formula, symmetry, case, theory, remark, result, lab value
MgO4Sn2Zn, "I4mm, #107", -, PBE+D3(BJ), doubtful, m_h* (harmonic average over directions) 1.912 m0, -
Na6AsPS4Se4, P1, +1% biaxial strain in the (001) plane, GGA-PBEsol, -, a-axis lattice constant 7.161 Å; lattice parameter b 7.192 Å; lattice parameter c 7.103 Å; ρ_calc 3.126 g/cm^3; average distance from each atom to its closest neighbor 2.451 Å; shortest S–neighbor distance in the first coordination shell 2.055 Å, -
ordered Si0.5Ge0.25Sn0.25, "Cm, #8", [100] axis strained uniaxially by -1%, GGA-PBEsol, -, distance from Si to its farthest first-shell neighbor 2.590 Å; ⟨ε_⊥⟩ 0.299 %, -
Al2HfO6Pb, "R32, #155", -, r²SCAN+rVV10, -, calculated E_g (direct) 3.543 eV, -
ordered Hg0.5Cd0.5S, "P4/mmm, #123", in the HgZnS2 lattice, PBE+D3(BJ), -, average DOS within approximately ±0.2 eV of the Fermi level 0.233 states/eV per atom; mean carrier speed at the Fermi energy 5.936 10⁵ m/s, -
ordered InP0.5As0.5, "R-3m, #166", -, GGA-PBEsol, without LO-TO splitting, highest optical phonon frequency at Γ 209 cm⁻¹, -
Ti3V3C2N4, C2/m, -, PET-OMat-S (machine-learned potential), without LO-TO splitting, highest optical phonon frequency at Γ 681 cm⁻¹, -
EuNi2Cd9, P6/mmm, -, PBE+U, -, total magnetic moment per atom 0.59 μB per atom, -
Al2CuNi, "Cmmm, #65", -, DFT-LDA, -, ρ_calc 5.316 g/cm^3; average distance from each atom to its closest neighbor 2.432 Å; a-axis lattice constant 4.891 Å; lattice parameter b 8.414 Å; lattice parameter c 8.026 Å; avg. NN distance at the Ni site (10 neighbors) 2.440 Å, -
CoCu5Sn2, "Pmm2, #25", at p = 5 GPa, r2SCAN meta-GGA, -, mean atomic volume 13.2 Å³/atom, -
spinel FeNi2S4, -, -, DFT-LDA, -, formation energy per atom -0.62 eV/atom, -
CsO3Cl, R3m, +0.75% biaxial strain in the (11-20) plane, PBE+D3(BJ), -, mean atomic volume 20.8 Å³/atom, "unstrained CsO3Cl (R3m): volume 19.67 Å³/atom (298 K, diffraction)"